Computed values

According to DFT (LDA), hexagonal intermetallic Ag5In (space group P-6m2) has a volume of 17 Å³ per atom.
According to r2SCAN+D3(BJ), rhombohedral P (space group R-3m) has a volume of 26 Å³ per atom. Experiment gives P (Cmce) a volume of 19.03 Å³/atom (293 K, diffraction).
According to PET-OMAD-S+D3(BJ) (machine-learned potential), SrBi2O4 (space group C2/m) (+0.75% biaxial strain in the (100) plane) has a volume of 17 Å³ per atom.
At the DFT (LDA) level, monoclinic Sn7Ge6Pb3 (space group Pm) shows a volume of 29 Å³ per atom.
According to PET-OMat-S (machine-learned potential), orthorhombic lanthanum aluminum silicide (La2AlSi2) (space group Immm) has a volume of 23 Å³ per atom.
According to vdW-DF-cx, trigonal Ca3STe2 (space group P-3m1) has a volume of 28 Å³ per atom.
At the DFT-PBEsol level, tetragonal HgBeGeSe4 (space group I-4) shows a volume of 24 Å³ per atom.
At the hybrid DFT (HSE06) level, α-cristobalite SiO2 (space group P41212) (+2% (100) biaxial strain) shows a volume of 16 Å³ per atom. In the lab, unstrained SiO2 (P41212) shows a volume of 14.27 Å³/atom (296 K, diffraction).
According to SevenNet-0 (machine-learned potential), orthorhombic intermetallic ReRh2 (space group Cmcm) (-2% (010) biaxial strain) has a volume of 14 Å³ per atom.
According to DFT (r2SCAN), antifluorite Ca2Si has a volume of 31 Å³ per atom.
At the r2SCAN+SOC level, Ta5VN6 (space group P-6) shows a volume of 11 Å³ per atom.
At the HISS level, tetragonal intermetallic WCo2Cu (space group I4/mmm) (remark: doubtful: a missing or small moment may come from starting with too little spin, or none) shows a volume of 11 Å³ per atom.